Calculated properties

DFT-PBEsol predicts that Mg$_{2}$Zn$_{2}$S$_{3}$Se [P3m1, #156] has a formation energy per atom of -1.06 eV/atom. DFT-PBE predicts that a neutral vacant Li site (6-fold site) in Li$_{4}$NI [R$\bar{3}$m, #166] (24-atom host supercell) has a mean outward displacement of first-shell atoms from the defect site of -0.258 angstrom and a maximum host-atom displacement of 0.646 angstrom. DFT (r2SCAN) predicts that SnGe2O6 [C2/c] has an a-axis length of 9.998 angstrom, a lattice constant b of 9.057 angstrom, a length of lattice vector c of 5.605 angstrom, a calculated density of 4.997 g/cm³, an average nearest-neighbor distance ⟨d$_{NN}$⟩ of 1.769 angstrom and an angle β between the conventional lattice vectors a and c of 109.5 °. RPBE predicts that a (100) film of TiAl3 (about 10 Å thick) has a workfunction of 4.26 eV. DFT-PBEsol gives Ti$_{5}$NiBSi$_{2}$ [Amm2, #38] a formation energy per atom of -0.68 eV/atom. DFT-PBE predicts that CuCrGe$_{2}$O$_{6}$ [R3, #146] has a largest on-site spin moment of 2.430 Bohr magnetons. PET-MAD-S 1.6 (machine-learned potential) predicts that Al$_{3}$In$_{2}$As$_{3}$Sb$_{2}$ [Cm, #8] has a cell volume per atom of 27.6 Å³/atom. hybrid DFT (HSE06) gives ordered CdS$_{0.5}$Se$_{0.5}$(11$\bar{2}$0) [P3m1, #156] (film 4.2 angstroms in thickness) a calculated lowest direct band-gap energy E$_{dir}$ of 3.218 eV. PBE+D4 predicts that zinc telluride(10$\bar{1}$0) [P6$_{3}$mc, #186] (film 12.4 angstroms in thickness) has an EA of 3.81 eV. Experimentally, ZnTe (cubic, F-43m) has an electron affinity of 3.53 eV (298 K). DFT-PBEsol predicts that a neutral vacant S site (next to 2 Bi and 1 Sb) in a sheet of BiSb$_{3}$S$_{3}$Te$_{3}$ (20-atom host supercell) (remark: doubtful) has a valence band maximum below the vacuum level of 4.87 eV. DFT (LDA) gives Ag$_{2}$TaNbO$_{6}$(11$\bar{2}$0) [R$\bar{3}$, #148] (film 5.5 angstroms in thickness) (remark: doubtful: it includes the strain energy of another functional's geometry) a surface energy σ of 1.07 J m⁻². DFT-PBE predicts that CaPd$_{2}$Ge$_{2}$ [I4/mmm, #139] has a density of states within about 0.2 eV of the Fermi energy of 0.535 states/eV per atom. SCAN gives N substituting for O (site 3 of 5) in Li2H2SeO5 [P21] (10% N) a M$_{tot}$ per cell of 1 Bohr magnetons and a largest on-site spin moment of 0.596 Bohr magnetons. r²SCAN+D3(BJ) gives a sheet of 4H-lead(II) iodide [P6$_{3}$mc, #186] (thickness of 3 layers) an energy of cleavage of 0.17 J m⁻². HSEsol predicts that the (10-10) surface of wurtzite BP [P63mc] (8.3 Å film) has a calculated lowest direct band-gap energy E$_{dir}$ of 2.540 eV. Measurements on BP (F-43m) find a smallest direct gap of 4.25 eV (film, photo- and electroreflectance). DFT-PBEsol gives the (001) surface of IrO2 [P42/mnm] (7.9 Å film) a surface energy σ of 2.83 J m⁻².